Computed values

With r²SCAN+U, we obtain for BaCrP$_{2}$O$_{8}$ (P$\bar{3}$, trigonal) a volume per atom of 12.8 A^3/atom. With r2SCAN, we obtain for MgPd2Sb (P4/mmm) a volume per atom of 17.2 A^3/atom. With r2SCAN, we obtain for In$_{2}$Pt$_{9}$Sb (P4/mmm, tetragonal) a volume per atom of 16.3 A^3/atom. With r2SCAN, we obtain for Li$_{3}$SbSe$_{3}$ (R3c, rhombohedral) a volume per atom of 23.0 A^3/atom. Calculations on InPtMg$_{2}$Ba (I4mm, tetragonal) with r2SCAN yield a volume per atom of 26.2 A^3/atom. Calculations on RhZr$_{3}$Sc$_{3}$Te$_{2}$ (P$\bar{6}$2m, hexagonal) with r2SCAN yield a volume per atom of 21.4 A^3/atom. Calculations on InLa (Pmma, orthorhombic) with r2SCAN yield a volume per atom of 30.1 A^3/atom. With r²SCAN+U, we obtain for MnCaBaF$_{7}$ (P2$_{1}$/c, monoclinic) a volume per atom of 14.3 A^3/atom. Calculations on ZrNaKS$_{3}$ (C2/c, monoclinic) with r²SCAN+rVV10 yield a volume per atom of 25.9 A^3/atom. With r2SCAN, we obtain for Ir$_{3}$Mo$_{2}$V (Pmmm, orthorhombic) a volume per atom of 14.4 A^3/atom. Calculations on KNpVCl6 (P-31c) with r²SCAN+U+rVV10 yield a volume per atom of 29.2 A^3/atom. With r2SCAN, we obtain for Ga$_{4}$Ni$_{8}$Sc$_{3}$ (Fm$\bar{3}$m, cubic) a volume per atom of 13.4 A^3/atom. With r²SCAN+rVV10, we obtain for U$_{2}$PaRb$_{3}$As$_{6}$ (C2/m, monoclinic) a volume per atom of 30.9 A^3/atom. Calculations on Bi$_{2}$ClF$_{5}$ (Immm, orthorhombic) with r2SCAN yield a volume per atom of 15.9 A^3/atom. With r2SCAN, we obtain for IrAgLa$_{2}$O$_{6}$ (R$\bar{3}$, rhombohedral) a volume per atom of 13.8 A^3/atom. Calculations on MnAgTe$_{2}$ (P1, triclinic) with r²SCAN+rVV10 yield a volume per atom of 26.7 A^3/atom. With r2SCAN, we obtain for ScY$_{6}$La$_{5}$ (C2/m, monoclinic) a volume per atom of 34.7 A^3/atom. Calculations on ScHf3Pt12 (P4/mmm) with r2SCAN yield a volume per atom of 16.0 A^3/atom. With r2SCAN, we obtain for AlTi$_{8}$Ge$_{2}$ (C2/m, monoclinic) a volume per atom of 16.6 A^3/atom. With r2SCAN, we obtain for Rb$_{3}$NpO$_{4}$(OH)$_{2}$·3H$_{2}$O (C2/c, monoclinic) a volume per atom of 12.5 A^3/atom. With r2SCAN, we obtain for AlPtGd (Pnma, orthorhombic) a volume per atom of 20.0 A^3/atom. With r2SCAN, we obtain for TbPm$_{2}$Li$_{3}$Se$_{6}$ (C2/m, monoclinic) a volume per atom of 24.2 A^3/atom. With r²SCAN+U, we obtain for Rb2Cu3F8 (C2/m) a volume per atom of 16.3 A^3/atom. In the lab, C4H26B14N4O26 (P-1) shows a volume of 8.89 Å³/atom (293 K, diffraction). Calculations on C4H26B14N4O26 (P-1) with r²SCAN+rVV10 yield a volume per atom of 8.7 A^3/atom. Calculations on Ra$_{3}$SiO$_{5}$ (I4/mcm, tetragonal) with r2SCAN yield a volume per atom of 18.1 A^3/atom. With r2SCAN, we obtain for In$_{7}$AuBa$_{2}$ (P4mm, tetragonal) a volume per atom of 29.0 A^3/atom. With r2SCAN, we obtain for Pb$_{3}$Pt$_{2}$RhCe$_{2}$Ca (Amm2, orthorhombic) a volume per atom of 23.5 A^3/atom. With r²SCAN+rVV10, we obtain for Zr$_{3}$GeTe$_{3}$ (I4$_{1}$32, cubic) a volume per atom of 25.6 A^3/atom. Calculations on GaInPd$_{2}$ (P6$_{3}$/mmc, hexagonal) with r2SCAN yield a volume per atom of 17.1 A^3/atom. Experimentally, La (Fm-3m) has a volume of 37.13 Å³/atom (diffraction). With r2SCAN, we obtain for hcp La a volume per atom of 39.1 A^3/atom. Calculations on Zn$_{2}$Pt$_{2}$Ti$_{3}$ (Cmmm, orthorhombic) with r2SCAN yield a volume per atom of 15.1 A^3/atom. With r2SCAN, we obtain for Cu$_{4}$MnHoP$_{3}$ (Pnma, orthorhombic) a volume per atom of 14.2 A^3/atom.